DFT results

* Rb5GdCr4O16 [No. 10]: r²SCAN volume 17 Å³/atom
* Cr2Ga [I4/mmm]: r²SCAN volume 14 Å³/atom
* Ta2VO6 [No. 12]: r²SCAN+U volume 13 Å³/atom; vs observed: Ta2VO6 (P42/mnm): volume 11.05 Å³/atom (diffraction)
* RbScAu2Sb2 [No. 164]: r²SCAN+rVV10 volume 27 Å³/atom
* Y3RhPtIn3Ge [No. 174]: r²SCAN volume 22 Å³/atom
* K6Cu2O5 [No. 12]: r²SCAN+U volume 19 Å³/atom
* La3Ni [No. 11]: r²SCAN volume 31 Å³/atom
* FeRuTe4 [No. 10]: r²SCAN volume 22 Å³/atom
* C12H5Cl2N5O7 [No. 2]: r²SCAN+rVV10 volume 11 Å³/atom
* K2OsCOBr5 [Pnma]: r²SCAN+rVV10 volume 27 Å³/atom; vs observed: K2OsCOBr5 (Pna21): volume 27.87 Å³/atom (diffraction)
* La3PuO4Cl4 [No. 25]: r²SCAN volume 19 Å³/atom
* ErPt4In [No. 216]: r²SCAN volume 18 Å³/atom
* NiMn3O8 [No. 166]: r²SCAN+U volume 11 Å³/atom
* La2ZnAl [No. 225]: r²SCAN volume 27 Å³/atom
* Cs5SiAs3 [Pnma]: r²SCAN+rVV10 volume 38 Å³/atom; vs observed: volume 38.42 Å³/atom (diffraction)
* Ba5Y8Co4O21 [I4/m]: r²SCAN+U volume 14 Å³/atom
* MgVSn4 [No. 140]: r²SCAN volume 23 Å³/atom
* La3Y2Se6 [No. 166]: r²SCAN+rVV10 volume 28 Å³/atom
* C8H9F2N3O4 [P21]: r²SCAN+rVV10 volume 9 Å³/atom
* Y3Te4 [No. 12]: r²SCAN+rVV10 volume 32 Å³/atom
* CoNi3Rh [C2/c]: r²SCAN volume 11 Å³/atom
* KRu(SO4)2 [C2/m]: r²SCAN volume 14 Å³/atom
* Ba3Cu2In9 [No. 71]: r²SCAN volume 27 Å³/atom
* Ti2B3 [No. 63]: r²SCAN volume 9 Å³/atom